molybdenum(IV) sulfide (MoS2), isolated sheet, +1% uniaxial strain along the shortest lattice vector / DFT-LDA / electron affinity: 4.6 eV
Hf2ZrGeSi2N8 [C2], +2% uniaxial strain along [010], other dimensions held / GGA-PBEsol (remark: doubtful: the differences between the cells may be largely numerical noise or rounding) / mean electron effective mass: 0.69 electron masses
NbZrTi2O8 [Imm2] / GGA-PBEsol (remark: doubtful) / density of states within about 0.4 eV of the Fermi level: 0.352 states/eV per atom / spin polarisation near the Fermi level: 34.71 %
Sr2HfZrO6 [P4/mmm], at 6 GPa / GGA-PBEsol / bulk modulus: 196 GPa
In2AsSb [P-4m2] / GGA-PBE / volume: 33 Å³ per atom
tetrataenite (FeNi) / r²SCAN / volume: 11 Å³ per atom [experimental value: volume = 11.49 Å³/atom (diffraction)]
beta-Ge3N4 [P63/m], +2% biaxial strain in the (0001) plane / GGA-PBE / mean in-plane stress, positive in tension: 7.469 GPa
NaLiAl2O4 [#7] / WC / mean electron effective mass: 0.44 electron masses